PET-OMat-S (machine-learned potential) gives HfZr2N in #71 a Voigt–Reuss–Hill shear modulus of 36.96 GPa, a Hill-averaged Young's modulus of 101.4 GPa, a ν (Hill average) of 0.371, an aggregate compressional wave velocity V_P of 4.582 km s⁻¹, a polycrystalline transverse sound velocity of 2.072 km s⁻¹ and a Debye characteristic temperature from elastic data of 265.0 K.

MACE-MPA-0 (machine-learned potential) gives PtAgNi2Al4 in #38 a ΔE_f of -0.55 eV atom⁻¹.

In the lab, CaAgAs (P-62m) shows a volume of 21.32 Å³/atom (diffraction). SCAN predicts that CaAgAs in #186 (remark: doubtful: this method may have relaxed the cell to another structure than the given one) has an atomic volume of 22.2 A^3/atom.

MACE-MPA-0 (machine-learned potential) predicts that Cu2CoGaSe4 in I-42m has a Voigt–Reuss–Hill shear modulus of 19.66 GPa, a Hill-averaged Young's modulus of 53.18 GPa, a second-order elastic constant C11 of 74.78 GPa, a second-order elastic constant C12 of 53.13 GPa, a second-order elastic constant C13 of 52.80 GPa and a second-order elastic constant C33 of 73.81 GPa.

N12 gives Sc4Ir2Mg in #166 (on the lattice of Sc4Ir2Zn) a D(E) averaged from about 0.2 eV below to about 0.2 eV above E_F of 0.854 states/eV per atom.

HSE06 hybrid DFT gives Mn2IrRh2PtAl2 in #82 a magnetic moment of 1.18 Bohr magnetons per atom.

r2SCAN meta-GGA predicts that VMnFeGa in #215 (remark: doubtful: the run may have ended in a false, metastable or unconverged electronic or spin state) has a D(E) averaged from about 0.4 eV below to about 0.4 eV above E_F of 0.762 states/eV per atom, a spin polarization P close to the Fermi level of -34.84 % and a highest spin moment of any atom of 3.551 Bohr magnetons.

Experiment gives Cu2O (cubic, Pn-3m) a density of 6 g/cm³. HSE06 hybrid DFT gives dicopper oxide in #227 an a-axis lattice constant of 8.450 Å, a volumetric mass density of 3.151 g/cc and a mean nearest-neighbour (NN) spacing of 1.829 Å.

r2SCAN meta-GGA gives Y2CoIr2Ni in #12 a ΔE_f of -0.58 eV atom⁻¹.

OFR2 gives NaTiHfTe4 in #8 a D(E) averaged from about 0.2 eV below to about 0.2 eV above E_F of 0.648 states/eV per atom.

DFT (PBEsol) gives Sc2YAlN4 in #8 (remark: doubtful: it relaxed to a cell whose proportions differ from the given one's by over 8%) a computed bandgap energy of 0.32 eV.

DFT (PBEsol) gives NiAs-type barium monoxide an atomic volume of 19.9 A^3/atom.

r2SCAN meta-GGA gives Ti8Ir3Cu5 in #99 a ΔE_f of -0.34 eV atom⁻¹.

When CoGa (Pm-3m) is measured, the volume is 11.98 Å³/atom (diffraction). PET-OMAD-S (machine-learned potential) predicts that B2 CoGa has an atomic volume of 11.5 A^3/atom.

PET-OMAD-S (machine-learned potential) gives HfBi in #198 a Voigt–Reuss–Hill shear modulus of 32.68 GPa, a Hill-averaged Young's modulus of 88.42 GPa, a second-order elastic constant C11 of 181.3 GPa, a second-order elastic constant C12 of 59.44 GPa, a second-order elastic constant C44 of 20.96 GPa and a ν (Hill average) of 0.353.

PBEsol+SOC gives VPtAl in #194 (spins alternating (0001) planes) a D(E) averaged from about 0.4 eV below to about 0.4 eV above E_F of 0.864 states/eV per atom, a largest orbital moment magnitude on any atom of 0.019 Bohr magnetons and a total energy referenced to the ferromagnetically initialised calculation of -57.39 meV per V atom.

r2SCAN meta-GGA gives CoGa2O6 in #58 (spins ferromagnetic) an a-axis lattice constant of 4.496 Å, a lattice constant b of 4.946 Å, a c-axis length of 8.239 Å, a volumetric mass density of 5.337 g/cc and a mean nearest-neighbour (NN) spacing of 1.851 Å.

SG4 gives La2AsBr2 in #164 (remark: doubtful: it includes the strain energy of another functional's geometry) a ΔE_f of -1.83 eV atom⁻¹.

SOGGA predicts that Co3Cu8 in #12 has a magnetic moment of 0.42 Bohr magnetons per atom.

r2SCAN+rVV10 predicts that carbon monoxide in #225 has a Voigt–Reuss–Hill shear modulus of 130.3 GPa, a Hill-averaged Young's modulus of 318.4 GPa, a total-energy difference E − E_P213 of 2698 meV atom⁻¹, a ν (Hill average) of 0.222, an aggregate compressional wave velocity V_P of 10.98 km s⁻¹ and a polycrystalline transverse sound velocity of 6.564 km s⁻¹.

PET-OMat-S (machine-learned potential) gives HfTiTa2Si8 in #3 a softest optical mode frequency at q = 0 (negative if unstable) of 97.89 cm^-1.

MACE-MPA-0 (machine-learned potential) gives MnCr2SnSe6 in #146 a second-order elastic constant C44 of 26.77 GPa, a ν (Hill average) of 0.309, an aggregate compressional wave velocity V_P of 3.960 km s⁻¹, a polycrystalline transverse sound velocity of 2.080 km s⁻¹ and a Debye characteristic temperature from elastic data of 246.2 K.

HSE06 hybrid DFT gives In3GaNAs3 in R3m a D(E) averaged from about 0.2 eV below to about 0.2 eV above E_F of 0.084 states/eV per atom.

HSE12s gives CoRuAgCu in Pmm2 (remark: doubtful: it relaxed to a cell whose proportions differ from the given one's by over 8%) a magnetic moment of 1.12 Bohr magnetons per atom.